First-principles data

At the r²SCAN level, beta-ZrSi ((010)-plane biaxial strain: +3%, cell clamped out of plane) shows an electronic density of states near the Fermi level (within about 0.2 eV) of 0.311 states/eV per atom, an energy relative to the unstrained structure of 33.28 meV/atom and a half-trace of the in-plane stress tensor (compression negative) of 9.331 GPa.
According to PBEsol, Ti₄Ga₃Si₅ (No. 8) has a bulk modulus B of 131 GPa.
At the r²SCAN level, ordered Ge₀.₅Si₀.₅ (No. 129) (at the lattice parameters of PdSi) shows an electronic density of states near the Fermi level (within about 0.4 eV) of 0.341 states/eV per atom.
According to PET-OMat-S (machine-learned potential), ordered Ta₀.₅Nb₀.₅Co₂Al₃ (No. 139) (remark: without LO-TO splitting) has a highest optical phonon frequency at Γ of 376 cm^-1.
At the PET-OMat-S (machine-learned potential) level, AuIn₃As₂Te₂ (No. 115) (remark: without LO-TO splitting) shows a highest optical phonon frequency at Γ of 196 cm^-1.
At the TASK level, Pb₅CdSe₃Te₃ (No. 156) shows a hole eff. mass (directional harmonic avg.) of 0.223 m_e.
According to MACE-MPA-0 (machine-learned potential), Ti2ZnGa (I4/mmm) has an elastic tensor component C44 of 106.3 GPa, a Hill-averaged Poisson ratio of 0.276, a speed of sound (longitudinal, polycrystalline) of 5.768 km s⁻¹, a polycrystalline transverse sound velocity of 3.210 km s⁻¹ and a θD from elastic constants of 425.7 K.
At the HSE06 level, HfRuFeAl (No. 216) shows an electronic density of states near the Fermi level (within about 0.2 eV) of 0.641 states/eV per atom, a spin polarisation near the Fermi level of -87.13 % and a maximum site-projected spin moment of 1.962 Bohr magnetons.
According to HSE06, MgCd3Zn2Se6 (P3m1) (+1.6% biaxial strain in the (11-20) plane) has a lattice constant a of 4.247 Å, a c-axis lattice parameter of 21.11 Å, a crystal density of 4.943 g/cc, an average nearest-neighbor distance of 2.575 Å, a distance from selenium to the closest atom in its first coordination shell of 2.490 Å and a longest Se bond length in the first coordination shell of 2.682 Å.
At the r²SCAN level, GaAl3N4 (C2/m) (-0.5% biaxial strain in the (001) plane) shows a longest Ga bond length in the first coordination shell of 2.077 Å and an out-of-plane strain ε⊥ for the (001) orientation of 0.303 %.
At the optB88-vdW level, TiCuPt (No. 194) (at the lattice parameters of TiIrPt) shows a computed energy band gap of 0.00 eV.
According to PET-OMat-S (machine-learned potential), ZrRuCoAl (F-43m) has a bulk modulus B of 178 GPa.
At the r²SCAN level, LaInO₃ (No. 167) shows a volume per atom of 14.1 Å^3/atom. As measured, LaInO3 (Pnma) has a volume of 13.97 Å³/atom (295 K, diffraction).
At the PBEsol level, hexagonal MnCoGe (No. 194) (-3% uniaxial strain parallel to [112̄0]) shows a lowest zone-center optical phonon frequency (negative if imaginary) of 96.47 cm^-1.
At the mTASK level, BaIn2P2 (R-3m) shows a computed energy band gap of 1.16 eV.
According to r²SCAN, La2Pd2PSbO2 (P4mm) (on the lattice of La2Pd2PAsO2) has an electronic density of states near the Fermi level (within about 0.2 eV) of 0.384 states/eV per atom.
At the PBEsol level, LiNbS3 (R3c) shows a hole eff. mass (directional harmonic avg.) of 0.633 m_e.
At the r²SCAN level, ordered Cd₀.₂₅Mg₀.₇₅Se₀.₅S₀.₂₅Te₀.₂₅ (No. 8) shows a formation energy per atom of -1.22 eV/atom.
According to r²SCAN, SiSe2 (Fdd2) has a crystal density of 3.387 g/cc, an average nearest-neighbor distance of 2.286 Å, a lattice constant a of 11.29 Å, a b-axis lattice constant of 23.26 Å, a c-axis lattice parameter of 8.335 Å and an average Si-site bond length (4 nearest neighbors) of 2.290 Å. When SiSe2 (phase not stated) is measured, the density is 3.665 g/cm³.
At the HSE06 level, Lu2RuNi3 (R-3m) (-1.2% biaxial strain in the (10-10) plane) shows a volume per atom of 15.0 Å^3/atom.
At the HSE06 level, ordered Cd₀.₂Hg₀.₄Zn₀.₄O (No. 160) shows a computed minimum direct energy gap of 0.455 eV.
According to PBEsol, Mg₂PbGeP₄ (No. 82) (at the lattice parameters of Mg₂PbGeAs₄) (remark: without LO-TO splitting) has a highest optical phonon frequency at Γ of 316 cm^-1.
According to HSE06, FeCd₂Ag (No. 123) (ε_biax = +1% in the (001) plane) has an electronic density of states near the Fermi level (within about 0.2 eV) of 0.334 states/eV per atom, a spin polarisation near the Fermi level of -30.83 % and a maximum site-projected spin moment of 3.379 Bohr magnetons.
According to HSE06, ordered Ga₁.₅Al₀.₅NP (No. 8) has a me* of 0.20 m_e.